Ho4NiCd (F-43m): theory against experiment

Lattice constant a
- calculated, PBE: 13.42 Å
- expt.: 13.396 Å (Guinier powder X-ray diffraction)